{"compound": "As2 Mo1 Nb1(10-10) surface", "space_group": "P-3m1, trigonal", "system": "11.5 Å film", "method": "RPBE", "remark": "doubtful: it includes the strain energy of another functional's geometry", "surface formation energy [J m-2]": 1.17}
{"compound": "2H-AlP(11-20) surface", "system": "9.7 Å film", "method": "DFT (LDA)", "calculated lowest direct bandgap [eV]": 1.829, "experimental value": "bulk AlP (cubic, F-43m): smallest direct gap = 3.6 eV (4.2 K, at Γ point)"}
{"compound": "Al1 B1 P2(100) surface", "space_group": "C2/m, monoclinic", "system": "17.6 Å film", "method": "PET-MAD-S 1.6 (machine-learned potential)", "surface formation energy [J m-2]": 0.70}
{"compound": "rock-salt GeC", "space_group": "Fm-3m", "system": "(001) surface, 15.2 Å film", "method": "DFT-r2SCAN", "mean NN distance [Å]": 2.152, "film thickness t from the outermost nuclear positions [Å]": 12.99, "smallest interatomic separation [Å]": 2.127}
{"compound": "LiF", "space_group": "Fm-3m", "system": "Na substituting for Li, 1 in 16", "method": "DFT-PBEsol", "substitutional energy [eV]": 0.99}
{"compound": "ordered Hg0.5Cd0.5Se0.5Te0.375S0.125", "space_group": "Imm2, orthorhombic", "method": "MACE-MPA-0+D3(BJ) (machine-learned potential)", "frequency of the highest optical mode at Γ in the computed cell [cm⁻¹]": 233.4, "alloy formation enthalpy from the Pmm2 parent compounds HgCdSeTe and HgCdSeS [meV/atom]": 9.726}
{"compound": "Br3 Cd1 Cs1", "space_group": "P6_3/mmc, hexagonal", "method": "DFT-PBEsol", "heat of formation [eV atom⁻¹]": -1.41, "experimental value": "formation enthalpy = -1.54 eV/atom (powder, 298.1 K, solution calorimetry)"}
{"compound": "Al1 As1(110) surface", "system": "10.1 Å film", "method": "DFT-PBEsol", "surface formation energy [J m-2]": 0.81}